DFT results

Within OFR2, Sr2ZrPdO6 (Fm-3m) is found to have a heat of formation of -2.51 eV atom⁻¹.
YAuSi (P63/mmc) was studied in HSE06, where its heat of formation equals -0.91 eV atom⁻¹.
Within BEEF-vdW, C18H12As4 (P-1) (remark: doubtful: it includes the strain energy of another functional's geometry) is found to have a heat of formation of 0.18 eV atom⁻¹.
Ta4Ga3Al (Pmm2) was studied in MS-B86bl, where its heat of formation equals -0.22 eV atom⁻¹.
Within SevenNet-0 (machine-learned potential), Ta4FeIr3 (I4/mmm) is found to have a heat of formation of -0.43 eV atom⁻¹.
Pb2GeS4 (P21/m) was studied in PBEsol, where its heat of formation equals -0.47 eV atom⁻¹.
Within SevenNet-l3i5 (machine-learned potential), Hf4Ta4MnRu7 (P-43m) is found to have a heat of formation of -0.56 eV atom⁻¹.
KAg3CdC6N6 (P312) was studied in WC (remark: doubtful: it includes the strain energy of another functional's geometry), where its heat of formation equals 0.33 eV atom⁻¹.
Within SevenNet-0 (machine-learned potential), Ni4SiGe (Pmn21) is found to have a heat of formation of -0.44 eV atom⁻¹.
Within PBEsol+D3(BJ), CaTlO6I (P312) (remark: doubtful: it includes the strain energy of another functional's geometry) is found to have a heat of formation of -1.13 eV atom⁻¹.
ordered WPtSe2.5Te1.5 (P3m1) was studied in r2SCAN+rVV10, where its heat of formation equals -0.20 eV atom⁻¹.
Fe5Ga (P4/mmm) was studied in r2SCAN (remark: doubtful: it includes the strain energy of another functional's geometry), where its heat of formation equals 0.01 eV atom⁻¹.
Within PET-MAD-S 1.6 (machine-learned potential), Ta2Ge (I4/mcm) is found to have a heat of formation of -0.35 eV atom⁻¹.
K5H4Cl (R-3m) was studied in vdW-DF3-opt2, where its heat of formation equals -0.65 eV atom⁻¹.
Within HSE06, La2NiHfO6 (R-3) (remark: not the ground state) is found to have a heat of formation of -3.16 eV atom⁻¹.
Within r2SCAN, ordered Sr0.5Ba0.5O2 (C2/m) is found to have a heat of formation of -2.13 eV atom⁻¹.
ScInS2 (R3m) was studied in HSE06, where its heat of formation equals -1.44 eV atom⁻¹.
When TaS2 (P63/mmc) is measured, the formation enthalpy is -354 kJ/mol (powder, Kubaschewski's thermochemical tables). Within r2SCAN+D3(BJ), TaS2 (P-6m2) is found to have a heat of formation of -1.26 eV atom⁻¹.
Within r2SCAN+rVV10, Mn2Cl2BrI (R3m) is found to have a heat of formation of -1.42 eV atom⁻¹.
Cu12Si5 (R32) was studied in r2SCAN, where its heat of formation equals 0.02 eV atom⁻¹.
Within HSE06, La2Rh3Zn (R-3m) is found to have a heat of formation of -0.85 eV atom⁻¹.
LiIr2AuO6 (R3) was studied in LAK (remark: doubtful: it includes the strain energy of another functional's geometry), where its heat of formation equals -0.78 eV atom⁻¹.
Within HSE06, LaCu2O4 (I41/a) is found to have a heat of formation of -1.64 eV atom⁻¹.
Within optB88-vdW, Ir8Li3CuGe4 (I4/mmm) (remark: doubtful: it includes the strain energy of another functional's geometry) is found to have a heat of formation of -0.10 eV atom⁻¹.